| Crystal | Symmetry | Case | Theory | Remark | Highest Γ-point phonon frequency [cm-1] | lab value |
|---|---|---|---|---|---|---|
| zinc-blende SiGe | F-43m | at 2 GPa | CHGNet 0.3.0+D3(BJ) (machine-learned potential) | without LO-TO splitting | 304 | Si0.5Ge0.5 (diamond-type random alloy, Fd-3m): highest zone-centre phonon = 490 cm⁻¹ (film, 300 K, Raman scattering) |